Calculated properties

corundum-type Ti2O3 (space group R-3c) / BLYP / calculated band gap E$_g$: 0.00 eV; vs experiment: band gap 0.1 eV
iridarsenite (iridium diarsenide) (space group P2$_1$/c), on the r2SCAN structure / HISS / calculated band gap E$_g$: 1.50 eV; vs experiment: optical gap 1.0 eV (300 K, direct, approximate)
AgBiP$_2$Se$_6$ (space group R$\bar{3}$), on the r2SCAN+rVV10 structure / G0W0@PBE / calculated band gap E$_g$: 2.06 eV; vs experiment: band gap 1.44 eV (single crystal, optical transmission)
orthorhombic calcium metagermanate perovskite / r2SCAN+rVV10 / calculated band gap E$_g$: 2.96 eV
CuAlTe2 (space group I-42d), on the r2SCAN+rVV10 structure / HSE06 with spin-orbit coupling / calculated band gap E$_g$: 2.05 eV; vs experiment: band gap 2.06 eV (approximate)
AsI3 (space group R-3), on the r2SCAN+rVV10 structure / PBEsol-1/2 / calculated band gap E$_g$: 2.80 eV; vs experiment: band gap 2.54 eV (single crystal, linear extrapolation to 0 K)
PdSe (palladium monoselenide) (space group P4$_2$/mbc), on the r2SCAN structure / CAM-B3LYP / calculated band gap E$_g$: 3.33 eV; vs experiment: PdSe (B34, P42/m): band gap 0.2 eV (polycrystal, thermal gap, n-type)
K3B6O10Br (space group R3m), on the r2SCAN structure / DD-r2SCANH with spin-orbit coupling / calculated band gap E$_g$: 8.62 eV